| Crystal | Symmetry | Functional | Volume per atom [Å^3/atom] | expt. |
|---|---|---|---|---|
| orthorhombic intermetallic Cr₅PdGa₆ | Immm, No. 71 | r2SCAN meta-GGA | 14.7 | - |
| orthorhombic BaZnPtTe₃ (barium zinc platinum telluride) | Pnma, No. 62 | r2SCAN meta-GGA | 33.0 | - |
| LiNbO3-type FeInO₃ | - | r²SCAN+U | 11.3 | FeInO3 (P63/mmc): volume = 11.67 Å³/atom (296 K, diffraction) |
| Mg3Au2Al5 | C2/m | r2SCAN meta-GGA | 18.1 | - |
| tetragonal BaZnO (barium zinc oxide) | P4/mmm, No. 123 | r2SCAN meta-GGA | 20.2 | - |
| triclinic Ag2 As1 Cu1 O4 | P1, No. 1 | r2SCAN meta-GGA | 13.5 | - |
| SnTeO4 | I4/mcm | r²SCAN+rVV10 | 11.9 | - |
| tetragonal In₃C₂ (indium carbide) | P4/mmm, No. 123 | r2SCAN meta-GGA | 24.1 | - |